Computed values

According to DFT-HSE06, LaAsO₃ (space group R3m, no. 160) has a mean atomic volume of 20.4 Å^3/atom.

At the DFT-HSE06 level, LaYNi₄Ga₂ (space group P6̄m2, no. 187) (ε_biax = +2.4% in the (0001) plane) shows a mean atomic volume of 17.7 Å^3/atom.

At the DFT-r2SCAN level, ZrCoZn5 (space group P4/mmm) shows a mean atomic volume of 15.6 Å^3/atom.

At the DFT-HSE06 level, NpPd₂Ge₂ (space group I4/mmm, no. 139) shows a mean atomic volume of 18.8 Å^3/atom.

According to vdW-DF2, Ga4AlBAs6 (space group P3m1) (+2% biaxial strain in the (11-20) plane) has a mean atomic volume of 24.6 Å^3/atom.

According to DFT-PBEsol, WCo2 (space group C2/m) (at 6 GPa) has a mean atomic volume of 11.6 Å^3/atom.

At the DFT-PBEsol level, AuAlO₂ (space group I4̄2d, no. 122) shows a mean atomic volume of 12.7 Å^3/atom.

At the HSE12s+SOC level, Sr₂Ag₂PSb (space group P6̄m2, no. 187) shows a mean atomic volume of 26.2 Å^3/atom.

At the DFT-HSE06 level, Ba₂Cu₂Cd₂Te₅ (space group P1, no. 1) (under 0.5 GPa) shows a mean atomic volume of 31.7 Å^3/atom.

According to r²SCAN+rVV10, ZrWSe4 (space group P2/m) has a mean atomic volume of 22.6 Å^3/atom.

According to DFT-PBEsol, Cu₂ZnPbS₂Se₂ (space group P1, no. 1) has a mean atomic volume of 21.8 Å^3/atom.

According to MACE-MPA-0 (machine-learned potential), Mg₂AgAlTe₄ (space group I4̄2m, no. 121) has a mean atomic volume of 33.0 Å^3/atom.

According to rev-vdW-DF2, CdB₂O₃F₂ (space group P31m, no. 157) has a mean atomic volume of 9.4 Å^3/atom.

At the DFT-r2SCAN level, BaSrCl₄ (space group P4/mmm, no. 123) shows a mean atomic volume of 30.7 Å^3/atom.

Measurements on unstrained SnO2 (P42/mnm) find a volume of 11.92 Å³/atom (diffraction). According to PET-MAD-S 1.6 (machine-learned potential), cassiterite (tin dioxide) (+1.6% uniaxial strain parallel to [110]) has a mean atomic volume of 12.2 Å^3/atom.

According to MACE-MPA-0+D3(BJ) (machine-learned potential), AlGaN₂ (space group P3m1, no. 156) (-2.4% uniaxial strain parallel to [0001]) has a mean atomic volume of 10.8 Å^3/atom.

At the DFT-r2SCAN level, YScAl₂N₄ (space group R3m, no. 160) shows a mean atomic volume of 10.6 Å^3/atom.

At the DFT (LDA) level, Sb₄TeSe₃Br₄ (space group P3m1, no. 156) shows a mean atomic volume of 29.0 Å^3/atom.

In experiments on BaIrF6 (R-3), the volume is 14.38 Å³/atom (293 K, diffraction). At the DFT-r2SCAN level, barium hexafluoroiridate(IV) (space group R3̄m, no. 166) shows a mean atomic volume of 14.7 Å^3/atom.

According to DFT-PBEsol, CoPtCu₅ (space group R3m, no. 160) (ε_biax = -1.2% in the (0001) plane) has a mean atomic volume of 11.8 Å^3/atom.

According to MACE-MPA-0 (machine-learned potential), Cd₃Hg₂Se₂Te₃ (space group Cm, no. 8) has a mean atomic volume of 34.4 Å^3/atom.

At the MACE-MPA-0 (machine-learned potential) level, Zr3V2C3N2 (space group I4/mmm) shows a mean atomic volume of 11.4 Å^3/atom.

According to HISS, NbAuAl (space group P6₃/mmc, no. 194) has a mean atomic volume of 16.5 Å^3/atom.

According to CHGNet 0.3.0 (machine-learned potential), Ba₃Mn₂O₃S₄ (space group P6₃, no. 173) has a mean atomic volume of 22.6 Å^3/atom.